Formula; Space group; System; expt.; Functional; Remark; Result
SnZnTl₂Te₄; I4̄2m; -; -; r2SCAN+rVV10; -; "theoretical density 7.26 g/cm^3; E_hull (compound itself excluded from the hull) -3 meV atom⁻¹; cohesive energy 2.86 eV/atom"
ZrLaSbO₆; P312; -; -; derived from HSE06, and from the study of doping limits (r2SCAN, against HSE06's band edges); -; separation of the n-type and p-type Fermi-level pinning energies 0.58 eV
Ti₃HfN₂; Amm2; -; -; DFT (r2SCAN); -; bulk modulus B_0 210 GPa
tetragonal zircon bismuth vanadate; I4₁/amd; (100) slab; -; band alignment (HSE06, as a correction to r2SCAN); -; "HSE06 conduction band offset relative to GaN -1.11 eV; HSE06 hole injection barrier from GaN 1.78 eV; HSE06 barrier min(Φ_e, Φ_h) for injection from GaN at the most stable surface -1.11 eV"
Ruddlesden-Popper barium orthostannate; -; vanadium incorporated on the Sn sublattice; -; r2SCAN, against HSE06's band edges; -; "E_C − E_D 1.89 eV; acceptor ionization energy 3.52 eV; deepest defect level measured from the nearest band edge 1.89 eV"
Hf₂Na₆O₇; C2/c; (201) slab; -; r2SCAN+rVV10; -; "semi-local DFT ionization potential (IP) 4.73 eV; semilocal EA 1.12 eV"
CaSc2O4; Fd-3m; no spin; CaSc2O4 (Pnma): density = 3.89 g/cm³; r2SCAN+U+rVV10; -; theoretical density 3.48 g/cm^3
SnZn₄Mg₇O₁₂; P3m1; -; -; r2SCANh; -; calculated band-gap energy 1.73 eV
ScBiSe₃; P2₁/m; (101̄) slab; -; HSE06, as a correction to r2SCAN+rVV10; -; "ionization energy of the lowest-energy surface (HSE06) 5.81 eV; EA (HSE06) 4.27 eV"
Ca2P2Se6; P21/c; -; volume = 24.90 Å³/atom (diffraction); DFT (r2SCAN); -; mean atomic volume 25.3 Å³ per atom
Sn₃Sc₁₀Sb₃; P6̄2m; -; -; r2SCAN+rVV10; -; mean atomic volume 22.9 Å³ per atom
V₂Sc₄O₉; P3̄c1; -; -; a search for hops corrected in HSE06 (with a learned potential, which alone relaxed some or all structures); -; E_m (H_i, lowest-barrier path, HSE06) 0.734 eV
NbTi₃C₄; R3̄m; (011̄8) slab; -; DFT (r2SCAN); -; surface energy γ 1.63 J/m2
Cu2CdSnTe3S; Cm; -; -; a search for surface states (r2SCAN+rVV10); "a learned potential puts a cut that couldn't be used 0.14 J/m² lower; a narrow gap among heavy atoms, without spin-orbit coupling"; "calculated band gap narrowing due to unoccupied surface states 0.00 eV; calculated extent of occupied surface states into the band gap 0.00 eV; calculated portion of the bandgap spanned by surface states 0.00 eV"
Y2B4C; Immm; -; -; DFT (r2SCAN); -; "shear modulus 133 GPa; modulus of elasticity in tension 314 GPa"
VTiSiC; P6̄m2; -; -; DFT (r2SCAN); -; ΔE_f -0.71 eV/atom